Computed values

Formula	Space group	Case	experimental value	Functional	Remark	Top optical phonon [cm-1]
Al$_{2}$In$_{3}$NP$_{4}$	R3m, No. 160	-	-	GFN1-xTB (tight binding)	without LO-TO splitting	438
NbTiSr$_{2}$O$_{6}$	P4/mmm, No. 123	-	-	DFT-PBE	without LO-TO splitting	632
lonsdaleite elemental silicon	-	-	highest zone-centre phonon = 516 cm⁻¹ (4-layer polytype, powder, Raman at room temperature)	DFT-PBEsol	without LO-TO splitting	512
3C-SiC	F-43m	-2% biaxial strain in the (001) plane	unstrained SiC (3C (zinc blende), F-43m): highest zone-centre phonon = 797.5 cm⁻¹ (292 K, FTIR reflectance)	PBE+D3	without LO-TO splitting	813
Mg2PBr	P-6m2	-	-	MACE-MPA-0+D3(BJ) (machine-learned potential)	without LO-TO splitting	301
α-titanium	-	under biaxial strain of +1.6% in the (0001) plane	-	GFN1-xTB (tight binding)	without LO-TO splitting	305
Cu$_{2}$Ag$_{3}$Cl$_{5}$	C2/m, No. 12	-	-	SevenNet-l3i5 (machine-learned potential)	without LO-TO splitting	259
Ir3Si	Pm-3m	-	-	DFT-r2SCAN	without LO-TO splitting	210